PBE gives β-MoGe2 (I4/mmm) (+0.5% biaxial strain in the (001) plane) a strain normal to the (001) plane of -0.235 %.
PET-OMAD-S (machine-learned potential) predicts that γ-zirconium monohydride has a volume of 12.7 Å³ per atom. When it is measured, the volume is 13.01 Å³/atom (diffraction).
PBEsol predicts that PbB2SnO6 (R-3) has a formation energy of -2.02 eV per atom.
PBE+U predicts that Ag4Cr3MnO8 (C2/m) has a formation energy of -1.62 eV per atom.
PBE predicts that ScGa2AlO6 (Cm) (remark: doubtful) has a hole mass (harmonic mean over directions) of 3.203 m_e.
PBE gives MgLu2C2 (P-3m1) a theoretical band gap of 0.00 eV.
LDA gives Sn2SeTe (P4/mmm) (+0.75% biaxial strain in the (100) plane) a theoretical band gap of 0.00 eV.
PBE gives a 2D sheet of O3I a lattice constant a of 8.955 Å, a lattice constant b of 10.45 Å, a mean distance to the nearest neighbour of 1.873 Å and a height between the outermost atoms of 2.513 Å.
revPBE gives MnP-type NiSi (Pnma) a theoretical band gap of 0.00 eV. In experiments on it, the band gap is 0 eV (a metal, no gap).
PBEsol gives YGaN2 (P4/mmm) an elastic constant C44 of 102.5 GPa.
PBE predicts that PbSi5N8 (R-3m) has a theoretical smallest direct gap of 1.030 eV.
PBE predicts that Co2RuSi6 (P-3m1) has a density of states within about 0.2 eV of the Fermi level of 0.370 states/eV per atom.